Compound; Space group; System; Functional; Remark; Volume per atom [Å^3/atom]; measured
TiSnSSe3; Cm; -; r²SCAN+D3(BJ); -; 23.9; -
B2 PdAl; -; under uniaxial strain of +0.5% in the [111] direction; r²SCAN; -; 14.2; -
CdZrN2; P3m1; -; HSE; -; 13.8; -
SC16 GaAs; -; -; GFN1-xTB (tight binding); -; 22.1; GaAs (F-43m): volume 22.59 Å³/atom (diffraction)
Mn2C; Pnnm; under uniaxial strain of +1.6% in the [010] direction; SCAN; doubtful; 10.4; -
MnAl; P4/mmm; -1.5% uniaxial strain along [001]; MS-PBEl; -; 13.2; -
PbHfSiO5; C2/c; (100)-plane biaxial strain: -1.5%; GGA-PBEsol; -; 13.2; -
Hg3ZnSe2Te2; Pmm2; -; r²SCAN+SOC; -; 30.3; -
PuIn2; Cmmm; (100)-plane biaxial strain: +0.75%; GGA-PBEsol; not the ground state; 23.7; -
Sc2AuS; Cmcm; -; PET-OMat-S (machine-learned potential); -; 19.4; -
Ba2Al3GaSe8; Pm; -; GGA-PBEsol; -; 28.2; -
NbMo2Se4Te2; P-6m2; -; r²SCAN+D3(BJ); -; 23.0; -
MnFe3Co2Pd4; Pmm2; -; GGA-PBEsol; doubtful; 12.6; -
C26H20N2O4Te4; C2/c; -; r²SCAN+D3(BJ); -; 12.2; -
Pd3AuIn5Sn3; Cm; -; GGA-PBEsol; -; 22.2; -
Ti3Pt2NiSi3; P3m1; +1% uniaxial strain along [11-20]; r²SCAN; -; 16.1; -
CTe2; P42/mnm; -; rev-vdW-DF2; -; 35.1; -
Cd2Al; Immm; -; r²SCAN; -; 20.4; -
C16H6F4N2O2; P21/c; at 2 GPa; optPBE-vdW; -; 9.4; C16H6F4N2O2 (P21/c) at ambient pressure: volume 10.29 Å³/atom (100 K, diffraction)
SeO2; I4_1/amd; -; BEEF-vdW; -; 13.6; SeO2 (P42/mbc): volume 14.65 Å³/atom (173 K, diffraction)
Ca6MoW3O18; R3; -; MACE-MPA-0 (machine-learned potential); -; 14.7; -
In3Al3P2As4; P3m1; (0001)-plane biaxial strain: +1.5%; SevenNet-l3i5 (machine-learned potential); -; 26.0; -
TeS; P1; -; r²SCAN; doubtful: it relaxed to a cell whose proportions differ from the given one's by over 8%; 30.8; -
BaScAgSe3; P2_1/m; (001)-plane biaxial strain: -1.6%; PET-OMat-S (machine-learned potential); -; 26.1; -